Computed values

Calculations on a neutral Li-on-Y antisite in LiYS2 [I41/amd] (32-atom cell) with DFT (r2SCAN) (remark: doubtful: the moment doesn't fit the electron count, so bands are partly filled on this k-mesh) yield a calculated maximum gap around the Fermi energy of 2.498 eV and a calculated highest occupied to lowest unoccupied eigenvalue gap of 0.000 eV. Calculations on a neutral vacant I site (VI) in BaSn2F5I [Pmma] (periodic cell with 36 atoms) with DFT (r2SCAN) yield a calculated maximum gap around the Fermi energy of 2.572 eV and a calculated highest occupied to lowest unoccupied eigenvalue gap of 0.000 eV. Calculations on substitutional Bi on the As site (BiAs) (next to 1 Al, 1 Ga and 2 In) in InGaAlAs3 (indium gallium aluminum arsenide) [C2] (1/18 substitution) with DD-r2SCANH yield a calculated maximum gap around the Fermi energy of 1.186 eV and a calculated highest occupied to lowest unoccupied eigenvalue gap of 1.186 eV. With hybrid DFT (HSE06), we obtain for substitutional Ra on the Rb site (RaRb) in alpha-RbN3 (1/8 substitution) a calculated maximum gap around the Fermi energy of 4.954 eV and a calculated highest occupied to lowest unoccupied eigenvalue gap of 0.000 eV. With DFT (r2SCAN), we obtain for a neutral vacant In site (VIn) (next to 1 In, 2 S and 1 Se) in a sheet of In2SeS (periodic cell with 32 atoms) a calculated maximum gap around the Fermi energy of 1.841 eV and a calculated highest occupied to lowest unoccupied eigenvalue gap of 0.000 eV. Calculations on a neutral vacant S site (VS) (site 1 of 6) in Cd2Zn5S6Se [R3m] (periodic cell with 42 atoms) with DFT (LDA) yield a calculated maximum gap around the Fermi energy of 0.699 eV and a calculated highest occupied to lowest unoccupied eigenvalue gap of 0.699 eV. Calculations on a neutral In vacancy (next to 1 N) in In5NP4 [I-4] (30-atom cell) with hybrid DFT (HSE06) yield a calculated maximum gap around the Fermi energy of 0.438 eV, a calculated highest occupied to lowest unoccupied eigenvalue gap of 0.102 eV, a total spin magnetic moment of the cell of 1 Bohr magnetons and a largest atomic spin magnetic moment of 0.104 Bohr magnetons. With DFT (r2SCAN), we obtain for a neutral vacant Mg site (VMg) in MgHgSe2 (magnesium mercury selenide) [Pmn21] (periodic cell with 32 atoms) a calculated maximum gap around the Fermi energy of 1.040 eV and a calculated highest occupied to lowest unoccupied eigenvalue gap of 0.000 eV. With PBE0, we obtain for the neutral O self-interstitial (O_{i}) in Sr2Sc2O5 (strontium scandium oxide) [C2/m] (periodic cell with 36 atoms) a calculated maximum gap around the Fermi energy of 6.249 eV and a calculated highest occupied to lowest unoccupied eigenvalue gap of 6.249 eV. Calculations on a neutral vacant O site (VO) (site 2 of 8) in Cd4Sn5GeO16 [P-1] (periodic cell with 52 atoms) with TASK yield a calculated maximum gap around the Fermi energy of 2.454 eV and a calculated highest occupied to lowest unoccupied eigenvalue gap of 2.454 eV. With r2SCAN+D3(BJ)-ATM, we obtain for a free-standing 2D crystal of Ga6Se5S a calculated maximum gap around the Fermi energy of 2.515 eV and a calculated highest occupied to lowest unoccupied eigenvalue gap of 2.515 eV. Experimentally, SnCl2 (Pnma) has a band gap of 3.9 eV (300 K, diffuse reflectance). Calculations on PbCl2-type SnCl2 with HSE06@PBE yield a calculated maximum gap around the Fermi energy of 3.872 eV and a calculated highest occupied to lowest unoccupied eigenvalue gap of 3.872 eV. With r2SCAN+SOC, we obtain for Zn2Ta4SO11 [Pm] a calculated maximum gap around the Fermi energy of 2.709 eV and a calculated highest occupied to lowest unoccupied eigenvalue gap of 2.709 eV. In the lab, undoped LaNbO4 (monoclinic fergusonite, C2/c) shows a band gap of 4.35 eV (powder, UV-vis diffuse reflectance). Calculations on V substituting for La in fergusonite LaNbO4 [C2/c] (1 in 4) with RS-DDH (remark: doubtful) yield a calculated maximum gap around the Fermi energy of 3.862 eV. Calculations on Sb substituting for Ge in Na2TiGeO5 [P4/nmm] (1 in 4) with hybrid DFT (HSE06) yield a calculated maximum gap around the Fermi energy of 2.870 eV, a calculated highest occupied to lowest unoccupied eigenvalue gap of 1.279 eV, a total spin magnetic moment of the cell of 1 Bohr magnetons and a largest atomic spin magnetic moment of 0.132 Bohr magnetons. Calculations on neutral antisite C on the Ge sublattice (CGe) (site 3 of 3) in Si6CGe5 [P1] (periodic cell with 36 atoms) with GFN1-xTB (tight binding) yield a calculated maximum gap around the Fermi energy of 0.272 eV and a calculated highest occupied to lowest unoccupied eigenvalue gap of 0.272 eV. With hybrid DFT (HSE06), we obtain for a neutral F interstitial in ZnPo [F-43m] (32-atom cell) a calculated maximum gap around the Fermi energy of 0.549 eV and a calculated highest occupied to lowest unoccupied eigenvalue gap of 0.000 eV. Calculations on Cl substituting for Te (site 3 of 4) in CsTe4 [P21/c] (1 in 32) with r2SCAN+D4 yield a calculated maximum gap around the Fermi energy of 0.563 eV and a calculated highest occupied to lowest unoccupied eigenvalue gap of 0.000 eV. With sX-LDA, we obtain for substitutional Te on the I site (TeI) (site 2 of 4) in RaI4 (radium iodide) [P-1] (1/24 substitution) (remark: doubtful: the cells may differ in a second way, such as a distortion that only some of them made, so their differences needn't come from the stated change) a calculated maximum gap around the Fermi energy of 1.191 eV and a calculated highest occupied to lowest unoccupied eigenvalue gap of 1.191 eV. With hybrid DFT (HSE06), we obtain for substitutional Zn on the Cu site (ZnCu) in Pt2CuS4 (platinum copper sulfide) [P2/m] (1/4 substitution) a calculated maximum gap around the Fermi energy of 0.895 eV and a calculated highest occupied to lowest unoccupied eigenvalue gap of 0.000 eV. With r2SCAN+D3(BJ)-ATM, we obtain for substitutional As on the S site (AsS) (site 4 of 7) in In8SeS7 [Pm] (1/14 substitution) a calculated maximum gap around the Fermi energy of 0.510 eV and a calculated highest occupied to lowest unoccupied eigenvalue gap of 0.000 eV. Calculations on substitutional Li on the Zn site (LiZn) in Ca3ZnMnO6 (calcium zinc manganese oxide) [R-3c] (1/4 substitution) with hybrid DFT (HSE06) (remark: not the ground state) yield a calculated maximum gap around the Fermi energy of 3.995 eV, a calculated highest occupied to lowest unoccupied eigenvalue gap of 0.000 eV, a total spin magnetic moment of the cell of 11 Bohr magnetons and a largest atomic spin magnetic moment of 2.909 Bohr magnetons. As measured, undoped Cu2HgSnS4 (I-42m) has a band gap of 0.9 eV (powder, diffuse reflectance). With hybrid DFT (HSE06), we obtain for substitutional Pt on the Cu site (PtCu) in stannite Cu2HgSnS4 (1/10 substitution) a calculated maximum gap around the Fermi energy of 0.451 eV and a calculated highest occupied to lowest unoccupied eigenvalue gap of 0.000 eV. In experiments on ScVO4 (I41/amd), the optical gap is 3.49 eV (77 K, lowest band of the luminescence excitation spectrum). Calculations on scheelite-type ScVO4 [I41/a] with DFT (r2SCAN) yield a calculated maximum gap around the Fermi energy of 2.774 eV and a calculated highest occupied to lowest unoccupied eigenvalue gap of 2.774 eV. Experiment gives undoped Cu2CdGeSe4 (α, stannite type, I-42m) a band gap of 1.29 eV. With hybrid DFT (HSE06), we obtain for substitutional Al on the Ge site (AlGe) in stannite Cu2CdGeSe4 [I-42m] (1/4 substitution) (remark: doubtful) a calculated maximum gap around the Fermi energy of 0.956 eV. With hybrid DFT (HSE06), we obtain for a neutral vacant Sc site (VSc) (site 1 of 2) in YSc7N8 (yttrium scandium nitride) [Fm-3m] (periodic cell with 32 atoms) (remark: doubtful) a calculated maximum gap around the Fermi energy of 0.883 eV. In experiments on undoped Bi2Se3 (tetradymite, R-3m), the band gap is 0.27 eV (298 K). With hybrid DFT (HSE06), we obtain for substitutional Ni on the Bi site (NiBi) in rhombohedral Bi2Se3 [R-3m] (1/14 substitution) (remark: doubtful: the moment doesn't fit the electron count, so bands are partly filled on this k-mesh) a calculated maximum gap around the Fermi energy of 0.960 eV, a calculated highest occupied to lowest unoccupied eigenvalue gap of 0.000 eV, a total spin magnetic moment of the cell of 1.5 Bohr magnetons and a largest atomic spin magnetic moment of 1.542 Bohr magnetons. Experimentally, undoped LuVO4 (I41/amd) has a band gap of 3.76 eV (optical absorption). With HISS, we obtain for substitutional Ag on the Lu site (Ag_{Lu}) in scheelite-type LuVO4 (1/8 substitution) a calculated maximum gap around the Fermi energy of 2.420 eV and a calculated highest occupied to lowest unoccupied eigenvalue gap of 2.285 eV. Calculations on substitutional Lu on the Ca site (LuCa) in BaCaZnP2 (barium calcium zinc phosphide) [Cmc21] (1/12 substitution) with r2SCAN+SOC yield a calculated maximum gap around the Fermi energy of 0.806 eV and a calculated highest occupied to lowest unoccupied eigenvalue gap of 0.000 eV. With hybrid DFT (HSE06), we obtain for Mg2HgZn5S8 (magnesium mercury zinc sulfide) [P3m1] a calculated maximum gap around the Fermi energy of 2.167 eV and a calculated highest occupied to lowest unoccupied eigenvalue gap of 2.167 eV. Calculations on substitutional As on the Te site (AsTe) (next to 1 Cd, 2 Mg and 1 Zn) in MgCdZn2Te4 (magnesium cadmium zinc telluride) [Pm] (12.5% As doping) with DFT-PBEsol yield a calculated maximum gap around the Fermi energy of 0.995 eV and a calculated highest occupied to lowest unoccupied eigenvalue gap of 0.000 eV. Calculations on a neutral Ar interstitial defect (Ar_{i}) in monoclinic Ba2CuSi2O7 (periodic cell with 24 atoms) with DD-RSH-CAM (remark: doubtful) yield a calculated maximum gap around the Fermi energy of 7.053 eV.